First-principles data

compound	space group	theory	cell volume per atom [Å³/atom]	lab value
Sr$_{2}$ZnPAs	Cmc2$_{1}$	r2SCAN+D3(BJ)-ATM	25.8	-
CsUO$_{3}$Cl	P2$_{1}$/m	MACE-MPA-0 (machine-learned potential)	23.8	volume 22.59 Å³/atom (296 K, diffraction)
In$_{4}$NAs$_{2}$Bi	Cm	r2SCAN	27.1	-
Tl3InSc4O8	Pm	SevenNet-l3i5+D3(BJ) (machine-learned potential)	17.9	-